Computed values

CdI2-type hafnium disulfide; PET-OMat-S+D3(BJ) (machine-learned potential) (remark: without LO-TO splitting); highest optical phonon frequency at Γ 334 cm⁻¹; vs experiment: highest zone-centre phonon 337.4 cm⁻¹ (1T, single crystal, 300 K, Raman scattering)
YMo₄N₅ (P4/mmm), uniaxially strained by +3% along [001]; PBEsol; density of states within about 0.2 eV of the Fermi energy 0.761 states/eV per atom; E(ε) − E(0) 9.998 meV atom⁻¹; uniaxial tensile stress (negative in compression) 6.157 GPa
TaBi₂SbO₁₀ (P4mm); PBE; density of states within about 0.4 eV of the Fermi energy 0.236 states/eV per atom
Sr₂TiSnO₆ (P4/m), (110)-plane biaxial strain: -2.25%; rigid-ion Morse (force field) (remark: doubtful); mean atomic volume 12.4 Å³/atom
Pb₅STe₄ (I4/mmm); PET-MAD-S 1.6 (machine-learned potential); mean atomic volume 33.5 Å³/atom
Zn5S2Te3 (R3m); PBEsol; cell length a 4.098 angstrom; c-axis lattice parameter 50.18 angstrom; crystallographic density D_x 5.282 g/cc; ⟨d_NN⟩ 2.442 angstrom; shortest Zn–neighbor distance in the first coordination shell 2.311 angstrom; first-shell Zn bond distance (max.) 2.625 angstrom
YNbO4 (P21/c); PBEsol; crystallographic density D_x 5.253 g/cc; ⟨d_NN⟩ 2.004 angstrom; cell length a 5.810 angstrom; unit cell dimension b 4.955 angstrom; c-axis lattice parameter 5.764 angstrom; angle between the a and c axes of the conventional cell 110.5 degrees; vs experiment: YNbO4 (β-fergusonite, C2/c): density 5.57 g/cm³ (calculated from cell)
PtTe (R3̄m); PBEsol; cell length a 3.957 angstrom; c-axis lattice parameter 19.89 angstrom; crystallographic density D_x 11.92 g/cc; ⟨d_NN⟩ 2.596 angstrom; minimum pair distance r_min around Pt sites 2.596 angstrom; vs experiment: a = 3.953, c = 19.794 Å (single crystal, 200 K, single-crystal X-ray diffraction)
AlCu (P6̄m2), (0001)-plane biaxial strain: +1.6%; EAM (force field) (remark: doubtful: it relaxed to a cell whose proportions differ from the given one's by over 8%); lowest zone-centre optic mode frequency (negative when imaginary) 126.4 cm⁻¹
AlSiGeTaO₈ (I4̄m2), (001)-plane biaxial strain: +1%; r2SCAN; out-of-plane strain ε_⊥ for the (001) orientation -0.699 %
Ca2Mg4AsBi3 (Cm); SCAN; electron band mass 0.07 m0
TaNiGa₂ (I4/mmm); PW91; density of states within about 0.2 eV of the Fermi energy 1.140 states/eV per atom; mean Fermi velocity ⟨v_F⟩ 2.286 10⁵ m/s
HgGeSb2 (R3m); MACE-MPA-0 (machine-learned potential); second-order elastic constant C44 9.48 GPa
Mn₄Se₃Te, two-dimensional (2D) nanosheet, uniaxial Δa/a_0 = +1.5%, with a the shortest lattice vector; PBEsol; cell length a 3.686 angstrom; unit cell dimension b 6.911 angstrom; ⟨d_NN⟩ 2.358 angstrom; thickness d from the bottommost to the topmost atom 3.319 angstrom; shortest Se–neighbor distance in the first coordination shell 2.330 angstrom; first-shell Se bond distance (max.) 2.372 angstrom
GaAl₂PAs₂ (I4̄m2), (001)-plane biaxial strain: +3%; r2SCAN; E(ε) − E(0) 14.87 meV atom⁻¹; mean in-plane stress σ_∥ (positive = tensile) 3.516 GPa
K₃Cl₂I (P6̄m2); optB88-vdW; theoretical VBM–CBM gap 3.33 eV